First-principles data

At the PBE level, cubic Cs₂NaEuBr₆ (Fm-3m, cubic) shows an atomic volume of 39.1 Å³ per atom.
At the HSE06 level, monoclinic BaLu₂HfO₆ (P2₁, monoclinic) shows an atomic volume of 13.8 Å³ per atom.
At the PBE level, Ca2La3Pb3I (P63/mcm) shows an atomic volume of 33.1 Å³ per atom.
At the r²SCAN+U level, triclinic CoSbF₈ (P-1, triclinic) shows an atomic volume of 13.6 Å³ per atom.
According to r2SCAN, Na2Mn5As4 (R-3m) has an atomic volume of 20.2 Å³ per atom.
At the r2SCAN level, rhombohedral Hf₄Ta₃N₈ (R-3m, rhombohedral) shows an atomic volume of 11.6 Å³ per atom.
At the r²SCAN+rVV10 level, SiClF3 (P21) shows an atomic volume of 17.6 Å³ per atom.
According to PBE, Sc2Ti3Si3 (P63/mcm) has an atomic volume of 17.1 Å³ per atom.
At the r2SCAN level, Na3Rh4Ge4 (I-43m) shows an atomic volume of 19.2 Å³ per atom.
At the HSEsol level, orthorhombic Rb₃Au₇ (Cmmm, orthorhombic) shows an atomic volume of 27.1 Å³ per atom. Measurements on it find a volume of 26.86 Å³/atom (diffraction).
At the PBE level, monoclinic CsFe₂Cl₇ (P2₁, monoclinic) shows an atomic volume of 37.9 Å³ per atom.
According to r2SCAN, monoclinic LaHf₂NbO₈ (P2, monoclinic) (without spin polarization) has an atomic volume of 13.0 Å³ per atom.
According to r2SCAN, Mg2NbN3 (P-1) has an atomic volume of 10.5 Å³ per atom.
According to vdW-DF-cx, rhombohedral AgRuO₃ (R-3, rhombohedral) has an atomic volume of 12.4 Å³ per atom.
At the r2SCAN level, hexagonal CaMg₆Pt₃ (P-6m2, hexagonal) shows an atomic volume of 20.6 Å³ per atom.
At the r²SCAN+rVV10 level, monoclinic Cs₂SrCaBi₂ (P2₁/m, monoclinic) shows an atomic volume of 43.0 Å³ per atom.
According to r2SCAN, CsCuH4 (P4/mmm) has an atomic volume of 18.9 Å³ per atom.
According to r2SCAN, K2Li14Zr3O14 (Immm) has an atomic volume of 10.6 Å³ per atom. As measured, it has a volume of 10.60 Å³/atom (diffraction).
At the HSE06+D3 level, tetragonal LuOF (P4/nmm, tetragonal) shows an atomic volume of 12.5 Å³ per atom.
At the r²SCAN+U level, monoclinic FeAlSb₂O₈ (P2/m, monoclinic) shows an atomic volume of 10.7 Å³ per atom.
At the r2SCAN level, cubic SmCd₃ (Pm-3m, cubic) shows an atomic volume of 24.6 Å³ per atom.
At the r²SCAN+rVV10 level, cubic Rb₂CaBeF₆ (Fm-3m, cubic) shows an atomic volume of 13.3 Å³ per atom.
According to r2SCAN, tetragonal ZnGeAs₂ (P-4m2, tetragonal) has an atomic volume of 22.5 Å³ per atom. In experiments on ZnGeAs2 (I-42d), the volume is 22.40 Å³/atom (diffraction).
According to r2SCAN, Li3TbBi2 (P-3m1) has an atomic volume of 22.7 Å³ per atom. As measured, it has a volume of 22.48 Å³/atom (200 K, diffraction).
At the r2SCAN level, Heusler ScCu₂Al shows an atomic volume of 14.6 Å³ per atom.
According to r²SCAN+rVV10, cubic Ba₂Ge (Fm-3m, cubic) has an atomic volume of 42.0 Å³ per atom. When Ba2Ge (Pnma) is measured, the volume is 38.42 Å³/atom (diffraction).
At the r²SCAN+U level, triclinic Na₄FeOF₄ (P-1, triclinic) shows an atomic volume of 11.9 Å³ per atom.
According to r2SCAN, monoclinic Y₂MgSiO₆ (P2₁/c, monoclinic) has an atomic volume of 10.3 Å³ per atom.
According to r2SCAN, trigonal KSc(SO₄)₂ (P-3, trigonal) has an atomic volume of 14.3 Å³ per atom.
According to r2SCAN, monoclinic CdUF₆ (P2₁/m, monoclinic) has an atomic volume of 12.8 Å³ per atom.
At the r²SCAN+rVV10 level, monoclinic Ba₂BiO₃I (P2₁/m, monoclinic) shows an atomic volume of 25.9 Å³ per atom.
At the r2SCAN level, rhombohedral Na₂Ti₃Cl₈ (R-3m, rhombohedral) shows an atomic volume of 23.8 Å³ per atom. As measured, Na2Ti3Cl8 (R-3m) has a volume of 24.20 Å³/atom (diffraction).